DFT results

hafnium cobalt nickel silicide Hf2CoNiSi2 (R3m) by DFT (PBEsol) => lattice constant a 4.053 Å, lattice parameter c 19.80 Å, ρ 9.386 g cm⁻³, ⟨d_NN⟩ 2.468 Å, shortest bond length from Ni to its first coordination sphere 2.476 Å, maximum distance from Ni to its first-shell neighbors 2.500 Å
scandium niobium sulfide ScNbS4 (I-4) by DFT (PBEsol) => volume per atom 27 Å^3/atom
AgCo3 intermetallic (Pmmm) by DFT (PBEsol) (remark: without LO-TO splitting) => maximum zone-center phonon frequency (no LO-TO splitting) 268 cm⁻¹
InGaO3 (R32), +2% biaxial strain in the (0001) plane, other dimensions held by DFT (PBEsol) (remark: doubtful) => m_h* (harmonic average over directions) 2.121 m0
Sb6Al2N7P (Cm), lattice parameters set to In6Al2N7P values by DFT (PBE) => average DOS within approximately ±0.4 eV of the Fermi level 0.186 states/eV per atom
trigonal Se (P3221), uniaxial [11-20] strain of -2.25% by rVV10 => volume per atom 26 Å^3/atom [measured: unstrained Se (P3221): volume 27.10 Å³/atom (diffraction)]
Ga2Al3N5 (I-4m2), at 6 GPa by PW91 => effective mass of electrons 0.27 m0
Ga2AlPAs2 (C2), +0.75% biaxial strain in the (001) plane by DFT (PBEsol) => m_h* (harmonic average over directions) 0.164 m0, E_strain 0.836 meV/atom, direction-averaged in-plane stress σ_ip (positive for tension) 0.873 GPa
ordered WS1.75Se0.25 (P3m1), +2.4% (0001) biaxial strain, out-of-plane dimension fixed by PBE+D3(BJ) => min. optical phonon freq. at Γ (imag. as negative) 17.50 cm⁻¹
CuCd2Al intermetallic (Pm) by DFT (PBE) => theoretical energy gap 0.0 eV
WV3SeTe7 (Pm) by r2SCAN+rVV10 => average DOS within approximately ±0.4 eV of the Fermi level 0.614 states/eV per atom
hexagonal close-packed Ta by DFT (PBE) => volume per atom 19 Å^3/atom [measured: Ta (P-421m): volume 18.41 Å³/atom (diffraction)]
cubic antiperovskite Sr3SnO, uniaxial [110] strain of -2% by DFT (PBE) => volume per atom 27 Å^3/atom
ordered Zr0.5Ti0.5O2 (I-4m2), -1% biaxial strain parallel to (001) by MACE-MPA-0+D3(BJ) (machine-learned potential) => volume per atom 13 Å^3/atom
GeSiC (P3m1) by PET-OMAD-S (machine-learned potential) => E_form 0.3 eV/atom
ilmenite-type ZnTiO3 (R-3) by HSE06 hybrid DFT => theoretical energy gap 4.7 eV [measured: band gap 3.1 eV]
Ca2Bi intermetallic (I4/mmm) by DFT (PBE) => E_form -0.8 eV/atom
MgZnSi2O6 (R3) by r2SCAN meta-GGA (remark: doubtful: it includes the strain energy of another functional's geometry) => E_form -2.7 eV/atom
lanthanum tungsten molybdenum nitride La2WMoN6 (Pmm2), external pressure of 10 GPa by DFT (PBE) => maximum distance from Mo to its first-shell neighbors 1.792 Å, volumetric strain -9.704 %
rhombohedral GeTe, -1.5% biaxial strain parallel to (0001) by DFT (PBE) => theoretical energy gap 0.2 eV [measured: unstrained GeTe (R3m): optical gap 0.8 eV (crystalline, approximate absorption edge, probably Burstein-shifted above the true gap)]
V2AuGa intermetallic (P4/mmm) by revPBE (remark: doubtful) => average DOS within approximately ±0.2 eV of the Fermi level 0.930 states/eV per atom, mean Fermi velocity ⟨v_F⟩ 2.460 10⁵ m/s
Na2PtC2 (P-3m1) by DFT (PBEsol) => volume per atom 18 Å^3/atom
Hf2InC MAX phase, +2.4% strain along [1-100], no Poisson relaxation by DFT (PBE) => ⟨d_NN⟩ 2.505 Å, shortest bond length from Hf to its first coordination sphere 2.282 Å, maximum distance from Hf to its first-shell neighbors 2.309 Å
fluorite-type CoSi2 (Fm-3m), +1.5% biaxial strain in the (001) plane, other dimensions held by DFT (PBEsol) (remark: without LO-TO splitting) => maximum zone-center phonon frequency (no LO-TO splitting) 332 cm⁻¹
Ta2W2S5Te3 (Cm) by PBE+D3(BJ) => volume per atom 20 Å^3/atom
Sb2O2ClBr, atomically thin sheet, +2.4% in-plane uniaxial strain perpendicular to the shortest lattice vector by DFT (PBEsol) => in-plane transverse strain -1.106 %
PbSnPBi (R3m) by revPBE+D3(BJ) => min. optical phonon freq. at Γ (imag. as negative) 24.50 cm⁻¹
GePb4C5 (R3m) by rev-vdW-DF2 => average DOS within approximately ±0.2 eV of the Fermi level 0.288 states/eV per atom
sodium oxide Na2O (Pnma) by revPBE+D3 => total energy with respect to the P63/mmc structure -53.43 meV/atom
barium lead zirconium oxide BaPbZr2O6 (P4/mmm), uniaxial [001] strain of +0.8% by PET-OMAD-S (machine-learned potential) => E_strain 0.754 meV/atom, axial stress under uniaxial loading (tensile positive) 2.090 GPa
CSi3 (P3m1) by GFN1-xTB (tight binding) => average DOS within approximately ±0.2 eV of the Fermi level 0.046 states/eV per atom
potassium niobium sulfide KNbS3 (R3m) by MACE-MPA-0+D3(BJ) (machine-learned potential) => E_form -1.1 eV/atom